DFT results

Boltzmann equation in PET-MAD, on a structure that the potential relaxed and DFT didn't run on Cs2SnSb2 (cesium tin antimonide) in Ibam, no. 72, temperature: 300 finished: off-diagonal share of the lattice thermal conductivity at room temperature in an MLIP-based BTE calculation = 9 %, four-phonon scattering rate normalized to the total rate for heat-carrying phonons at room temperature (BTE with MLP force constants) = 14 %, MFP below which phonons contribute 50% of κ_lat at room temperature (ML potential, BTE) = 18.7 nm
r2SCAN meta-GGA run on CeThN2Te in Cmmm finished: average LTC at room temperature excluding isotope scattering, from r2SCAN Boltzmann transport calculations = 6.33 W/m·K, relative weight of four-phonon processes in the scattering of heat-conducting phonons at room temperature (r2SCAN Boltzmann transport) = 10 %
r2SCAN meta-GGA run on LiHfSn in P63/mmc finished: formation energy from the elements = -0.39 eV/atom
r2SCAN+U run on MgCr2O4 (magnesium chromium oxide) in Cmcm, no. 63 finished: average volume per atom = 9.4 Å^3/atom; vs measured: MgCr2O4 (Fd-3m): volume 10.33 Å³/atom (diffraction)
r2SCAN meta-GGA run on B1 NaH finished: average volume per atom = 13.9 Å^3/atom; vs measured: volume 14.53 Å³/atom (diffraction)
r2SCAN meta-GGA run on rock-salt TiN in Fm-3m, no. 225 finished: ω_max(Γ) without LO-TO splitting = 523 cm⁻¹, wavenumber of the softest optical phonon = 523 cm⁻¹, root-mean-square vibrational frequency = 370 cm⁻¹
HSE06 hybrid DFT run on K2CuNbS4 (potassium copper niobium sulfide) in Fddd, no. 70 finished: calculated direct gap Eg^dir = 3.21 eV
r2SCAN meta-GGA run on KTbCr2O8 (potassium terbium chromium oxide) in P212121, no. 19 finished: ion-clamped dielectric constant = 3.46, lowest zone-center optical phonon frequency = 38 cm⁻¹, frequency of the highest optical mode at the Γ point (LO–TO splitting included) = 1036 cm⁻¹, mean wavenumber of the polar vibrational modes = 97 cm⁻¹
r2SCAN meta-GGA run on BeTiO3 (beryllium titanium oxide) in Amm2, no. 38 finished: average volume per atom = 11.7 Å^3/atom
the Bethe-Salpeter equation (on r2SCAN's bands) run on Ba3PbO4 (barium lead oxide) in R3m, no. 160 finished: BSE binding energy of the lowest singlet exciton = 0.399 eV, energy of the first bright exciton relative to the lowest singlet exciton = 0.000 meV, total oscillator strength of the lowest bright exciton = 2.87 per nm³, oscillator strength of the first bright exciton along its strongest polarization direction = 4.3 per nm³, exciton singlet–triplet splitting = 300.3 meV
HSE06 hybrid DFT run on CsTlMoO4 (cesium thallium molybdenum oxide) in I-4, no. 82 finished: calculated Eg = 4.23 eV
r2SCAN with independent particles and HSE06's gap, at 589 nm run on Zn2GeSe2S2 in Fmm2 finished: birefringence Δn at 589 nm for a photon energy below the direct gap = 0.059, refractive index at 589 nm (for photon energies below the direct gap) = 2.60
PBEsol, for the best-conducting or the mean polarisation run on Ca-Mg-Cd compound CaMgCd in P4/nmm, no. 129, wavelength: 800, thickness: 10 finished: lowest plasmon excitation energy (polarization-averaged or polarized along the best-conducting direction) = 8.47 eV
isotropic Eliashberg theory in r2SCAN run on YZrN2 (yttrium zirconium nitride) in I41/amd, no. 141 finished: superconducting critical temperature Tc (isotropic Migdal–Eliashberg, r2SCAN) = 6.4 K
HSE06 hybrid DFT run on BiNbO4 (bismuth niobium oxide) in Cc, no. 9 finished: calculated direct gap Eg^dir = 4.24 eV; vs measured: BiNbO4 (P-1): optical gap 3.36 eV (at an unstated temperature, by diffuse reflectance, on a polycrystal)
full matrix elements in PBEsol, on HSE06's bands run on Na2PtH4 (sodium platinum hydride) in I4/mmm, no. 139 finished: μp (full-matrix-element calculation) = 1 cm2/V·s